[DD-RSH-CAM] Na₂Te₃Mo₃O₁₆ (C2, No. 5), Liᵢ[0] center, 24 atoms/cell (remark: doubtful: the result may have an error that comes from the set-up or the analysis): largest single-site spin moment (m_max) = 0.494 Bohr magnetons
[PBEsol] Cu₃AuAg₆ (C2, No. 5) (remark: doubtful: the cell and its end members may not have kept one structure): energy of mixing ΔE_mix (reference states: Au₂Ag₃ and Cu₂Ag₃, both in space group Immm) = 6.024 meV/atom
[HSE06] 4H-zinc monosulfide, C_S center (site 1 of 2), 1-in-16 replacement (remark: doubtful): total magnetization of the cell = 2 Bohr magnetons
[vdW-DF2] Ba3Al2GeSi, (100) film, about 11 Å thick (on the ordered crystal's own axes): computed energy gap = 0.00 eV
[r2SCAN+rVV10] ZrNi₂Sn (P6₃/mmc, No. 194): mean atomic volume = 15.7 Å³/atom [observed: ZrNi2Sn (Fm-3m): volume = 15.38 Å³/atom (diffraction)]
[PBEsol] SiSn (P2/m, No. 10), Si_Sn[0] center (next to 4 Sn), 24 atoms/cell: average displacement of first-nearest-neighbor atoms away from the defect site = -0.153 angstrom, maximum host-atom displacement = 0.223 angstrom
[DD-RSH-CAM] fergusonite lanthanum orthoniobate (C2/c, No. 15): computed width of the largest electronic gap close to E_F = 6.771 eV, computed E_LUMO − E_HOMO = 6.771 eV [observed: band gap = 4.35 eV (monoclinic fergusonite, powder, UV-vis diffuse reflectance)]
[r2SCAN] Pt2Al3 (P-3m1), Hg substituting for Al (6-fold site), 1 in 18: lattice parameter along the a axis = 4.236 angstrom, unit-cell parameter c = 5.227 angstrom, average of the 6 shortest interatomic distances from the doping site = 2.715 angstrom, relative change in mean atomic volume = 1.924 %
[PBEsol+SOC] nickel orthogermanate (Fd3̄m, No. 227), Al_Ni center, 1-in-8 replacement: total magnetization of the cell = 13.02 Bohr magnetons, largest single-site spin moment (m_max) = 1.501 Bohr magnetons, maximum absolute m_orb over all atomic sites = 0.140 Bohr magnetons
[HSE06] Zr3NbGa2C2 (P3m1), (11-20) surface, 8.1 Å film: work function φ = 2.91 eV
[r2SCAN] InGaNAs (Pmm2, No. 25), V_In[0] center, 32 atoms/cell: density of electronic states g(E) within roughly 0.4 eV on either side of the Fermi level = 0.101 states/eV per atom
[LDA] Cs₃RbBr₄ (I4/mmm, No. 139), Brᵢ[0] center, 32 atoms/cell: total magnetization of the cell = 1 Bohr magnetons, largest single-site spin moment (m_max) = 0.479 Bohr magnetons
[HSE06+D3(BJ)] Hf₃Ti₂S₄Se₆ (Cm, No. 8), 2D sheet, 1 ML: computed energy gap = 0.89 eV
[PBEsol] Ba₇GaBi₂O₂(100) slab (I4/mmm, No. 139), 7.9 Å slab: surface energy = 0.53 J m⁻²
[r2SCAN] MnFe₂Pt₂Ni₅ (C2/m, No. 12), V_Pt[0] center, 30 atoms/cell: average displacement of first-nearest-neighbor atoms away from the defect site = -0.058 angstrom, maximum host-atom displacement = 0.124 angstrom
[HSE12] HfGe₃O₈ (C2/m, No. 12), V_O[0] center (site 3 of 3), 36 atoms/cell: computed width of the largest electronic gap close to E_F = 3.352 eV, computed E_LUMO − E_HOMO = 3.352 eV